DFT results

cadmium zinc oxide CdZn2O3 [Imm2, no. 44], on the lattice of MgZn2O3 by PBE → mean nearest-neighbour (NN) spacing 1.965 angstrom, average nearest-neighbor distance at the 4-coordinate Cd site 2.153 angstrom
copper cobalt oxide CuCo5O8 [R-3m, no. 166] by PBE+U → V/N 9.8 Å3/atom
Zr2N2ClBr [Pmm2, no. 25], on the lattice of Ti2N2ClBr by optB88-vdW → theoretical direct band gap 2.273 eV
Ir-Rh compound Ir3Rh [C2/m, no. 12], +1.12% shear strain between [100] and [010] by PBE → density of states within about 0.2 eV of the Fermi energy 1.034 states/eV per atom, strain-induced change in total energy 0.922 meV/atom, stress in shear 1.793 GPa
VNbCSi [R3m, no. 160] by r2SCAN+D3(BJ) (remark: doubtful: it includes the strain energy of another functional's geometry) → formation enthalpy -0.44 eV atom⁻¹
aluminum niobium carbide Al3Nb3C4 [P3m1, no. 156], at 5 GPa by PBEsol → V/N 12.1 Å3/atom
yttrium scandium indium nitride Y3Sc2InN6 [Pm, no. 6], +5.4% shear strain between [100] and [010] by PBEsol → theoretical bandgap energy 0.41 eV
Be-V compound Be12V [I4/mmm, no. 139], +1% biaxial strain in the (001) plane by PBEsol → density of states within about 0.4 eV of the Fermi energy 0.234 states/eV per atom, spin polarization near the Fermi level 0.87 %, maximum local spin moment 0.370 Bohr magnetons, strain-induced change in total energy 1.583 meV/atom, average in-plane stress (tensile positive) 3.370 GPa
tin lead selenide SnPbSe2 [P4/mmm, no. 123] by PBE → formation enthalpy -0.49 eV atom⁻¹
magnesium zinc oxide Mg2ZnO3 [P-3m1, no. 164], +3% uniaxial strain along [0001], other dimensions held by PBEsol → theoretical bandgap energy 2.56 eV
barium gallium hydride BaGa2H2 [P-3m1, no. 164], +3% uniaxial strain along [0001] by PBEsol → theoretical bandgap energy 0.00 eV
Ni-Ag compound NiAg3 [P4/mmm, no. 123], -0.5% uniaxial strain along [110] by EAM (force field) → V/N 15.9 Å3/atom
zirconium sulfide ZrS2 [P-3m1, no. 164], -0.5% biaxial strain in the (0001) plane by B3LYP → theoretical bandgap energy 1.76 eV [expt.: unstrained ZrS2 (C6, P-3m1): band gap 1.68 eV (indirect)]
cesium tin iodide Cs2SnI6 [Fm-3m, no. 225], -2% uniaxial strain along [001] by LDA → V/N 40.3 Å3/atom [expt.: unstrained Cs2SnI6 (Fm-3m): volume 43.67 Å³/atom (293 K, diffraction)]
InGaSb2 [P3m1], -1% biaxial strain in the (0001) plane by WC (remark: without LO-TO splitting) → top zone-centre optical mode 212 1/cm
Ta2WCrN2 [P4mm] by PBEsol → density of states within about 0.2 eV of the Fermi energy 0.272 states/eV per atom